At the r2SCAN level, F6K2NNa (space group Fm-3m) (remark: doubtful) shows a m_h* (harmonic average over directions) of 6.808 m_0. According to HSE06, BaCdO2 (space group P4/mmm) has a lowest zone-center optical phonon frequency (negative if imaginary) of -197.8 cm-1. At the MACE-MPA-0 (machine-learned potential) level, Al2O5Sr2 (space group Immm) shows a formation energy from the elements of -2.85 eV atom⁻¹. According to MACE-MPA-0 (machine-learned potential), Ca2Ga4Na (space group Immm) (-0.75% biaxial strain in the (100) plane) (remark: doubtful: it relaxed to a cell whose proportions differ from the given one's by over 8%) has a strain energy E_s of 0.503 meV atom⁻¹ and a mean biaxial stress (tension positive) of -0.451 GPa. According to rev-vdW-DF2, Au3SbSr4 (space group I4/mmm) has a near-Fermi-level density of states (DOS, window half-width ≈ 0.2 eV) of 0.557 states/eV per atom. At the r2SCAN level, gamma''-NbNi3 (-1% uniaxial strain along [001]) shows an average volume per atom of 12.0 Å³ per atom. As measured, unstrained NbNi3 (I4/mmm) has a volume of 12.14 Å³/atom (diffraction). At the GFN1-xTB (tight binding) level, a sheet of WMoS3Se (+2% uniaxial strain in its plane, at right angles to a shortest lattice vector) (remark: without LO-TO splitting) shows a maximum zone-center phonon frequency (no LO-TO splitting) of 415 cm-1. At the r²SCAN+D3(BJ) level, MnO4 (space group P2/m) (no spin) (remark: doubtful: it includes the strain energy of another functional's geometry) shows a total energy relative to the ferromagnetically initialized calculation of 988.4 meV per Mn atom. At the HSE06 level, Au7Cu2 (space group C2/m) shows a near-Fermi-level density of states (DOS, window half-width ≈ 0.2 eV) of 0.242 states/eV per atom. At the r2SCAN level, TaCoPtAl5 (space group Pmm2) (on the lattice of TaCoNiAl5) shows an elastic Debye temperature θ_D of 470.7 K. According to PBEsol, L10 NiPt has a near-Fermi-level density of states (DOS, window half-width ≈ 0.2 eV) of 1.583 states/eV per atom, a Fermi-surface average of v_F of 3.063 10⁵ m/s, a spin polarization around the Fermi energy of -37.31 %, a largest on-site spin moment of 0.633 Bohr magnetons and an orbital magnetic moment of the most magnetic element of 0.016 Bohr magnetons. Measurements on Ni0.5Pt0.5 (alloy, Fm-3m) find an ordered moment of 0.28 μB (for Ni, magnetic diffuse neutron scattering). According to r2SCAN, As2CoW (space group P6_3/mmc) has a c33 of 342.7 GPa, a c44 of 147.6 GPa, a Poisson's ratio ν_H in the Hill approximation of 0.263, a longitudinal sound velocity v_l (polycrystalline) of 5.537 km/s, a transverse wave speed c_T in a polycrystalline solid of 3.139 km/s and an elastic Debye temperature θ_D of 423.0 K.